DFT results

At the SOGGA level, orthorhombic Sn₄SiGe₃ in Pmm2 shows a volume of 27.7 Å³ per atom.
According to r2SCAN, cubic Zr₄Ni₅Ag₃Sn₄ in P-43m has a volume of 16.9 Å³ per atom.
According to r2SCAN, tetragonal Mg₂CdZn₂Se₅ in I-4m2 (uniaxially strained by +1.2% along [100]) has a volume of 25.4 Å³ per atom.
At the PET-OMat-S (machine-learned potential) level, orthorhombic La₃LuCo₄Sn₂ in Amm2 shows a volume of 21.6 Å³ per atom.
At the PBEsol level, tetragonal CoRu₂Ni₃Si₆ in P4mm shows a volume of 11.8 Å³ per atom.
At the GFN1-xTB (tight binding) level, rhombohedral Pb₆CdSTe₆ in R3m (-1% biaxial strain parallel to (0001)) shows a volume of 28.8 Å³ per atom.
At the r2SCAN+SOC level, orthorhombic ZrTi₂MoZn₂ in Cmmm (uniaxially strained by -3% along [001]) shows a volume of 16.5 Å³ per atom.
At the r2SCAN level, tetragonal PuIr₂Si₂ in P4/nmm (remark: not the ground state) shows a volume of 16.8 Å³ per atom.
According to PET-MAD-S 1.6 (machine-learned potential), Cd2ZnSSe2 in Cmc21 has a volume of 25.4 Å³ per atom.
At the SCAN level, monoclinic NbPt in P2/m shows a volume of 15.8 Å³ per atom.
At the r2SCAN level, TaSiCSn in Pmm2 shows a volume of 17.3 Å³ per atom.
At the r2SCAN level, tetragonal HfZrNb₂Ga₂ in P4/mmm shows a volume of 18.6 Å³ per atom.
At the MACE-MPA-0 (machine-learned potential) level, monoclinic Sc₄AsS₄ in C2/m (uniaxially strained by +1.5% along [100]) shows a volume of 20.8 Å³ per atom.
At the PET-OMat-S (machine-learned potential) level, monoclinic NiMn₂S₄ in C2/m (remark: not the ground state) shows a volume of 14.3 Å³ per atom.
According to r2SCAN, orthorhombic InScN₂ in Pmc2₁ has a volume of 15.0 Å³ per atom.
At the PET-MAD-S 1.6 (machine-learned potential) level, zinc blende ZnPo shows a volume of 31.6 Å³ per atom. In experiments on ZnPo (F-43m), the volume is 31.39 Å³/atom (diffraction).